| compound | space group | theory | remark | magnetic moment [μ_B/atom] | measured |
|---|---|---|---|---|---|
| FeSiAsO6 | P-31c | HSE06 | - | 0.00 | - |
| SrPdSn3 | I4mm | r²SCAN | - | 0.00 | - |
| LaPd2B2C | I4/mmm | r²SCAN | - | 0.00 | - |
| Cu2ZrSe2S | C2/m | r²SCAN | - | 0.00 | - |
| Ni2Te4I | C2/m | r2SCAN+rVV10 | the magnetic order is undecided | 0.11 | - |
| BeZnSi2As4 | I-4 | r²SCAN | - | 0.00 | - |
| Mg2CdTe3 | Cc | HSE06+D3 | - | 0.00 | - |
| BaBi3 | C2/m | r²SCAN | - | 0.00 | - |
| Cu7In8SnS16 | I-4 | r2SCANh | - | 0.00 | - |
| Mn4Fe2Ga3 | P-3m1 | r²SCAN | - | 2.10 | - |
| TbRh2Si2 | I4/mmm | r²SCAN | 4f moments left out | 0.00 | saturation moment per atom 1.81 μB (single crystal, in a saturating field, 4.2 K, extraction magnetometry) |
| PuMnGe | P63/mmc | r²SCAN | - | 0.46 | - |
| Ga16Al16As31N | Fmm2 | r2SCANh | - | 0.00 | - |
| CaSiO3 | P212121 | r²SCAN | - | 0.00 | - |
| Mn5GeSi2 | Cmcm | r2SCAN+rVV10 | - | 1.78 | - |
| Rh7Bi4S4 | C2/m | r2SCAN+rVV10 | - | 0.00 | - |
| MgTeO4 | P21/c | HSE06+D3 | - | 0.00 | - |
| ZnAlPSe | R3m | r2SCAN+rVV10 | - | 0.00 | - |
| GdTl | P4/mmm | r²SCAN | - | 0.00 | - |
| ThTi2O6 | C2/m | r2SCAN+U | - | 0.00 | - |
| CsNbN2 | Pbca | r²SCAN | - | 0.00 | - |
| GdBiV2O8 | I-4m2 | r2SCAN+U | the magnetic order is undecided | 0.58 | - |
| Mg4SiS6 | Cc | r²SCAN | - | 0.00 | - |
| CuPd5Se8 | C2/m | r²SCAN | - | 0.00 | - |
| Ba2CdGe2O7 | P-421m | r2SCAN+rVV10 | - | 0.00 | - |
| Co2PdSe4 | Fd-3m | r²SCAN | - | 0.00 | - |
| CsGdSiS4 | P212121 | r²SCAN | the magnetic order is undecided | 0.00 | - |
| AgHg2GaTe4 | I-42m | r2SCAN+rVV10 | - | 0.00 | - |
| CaAg2Bi2 | Cmcm | r²SCAN | - | 0.00 | - |
| CsUO3F | P21/m | r²SCAN | - | 0.00 | - |
| Y3AlSe6 | Cmc21 | r²SCAN | - | 0.00 | - |
| RbBi4Cu3W8O32 | P-1 | r²SCAN | - | 0.00 | - |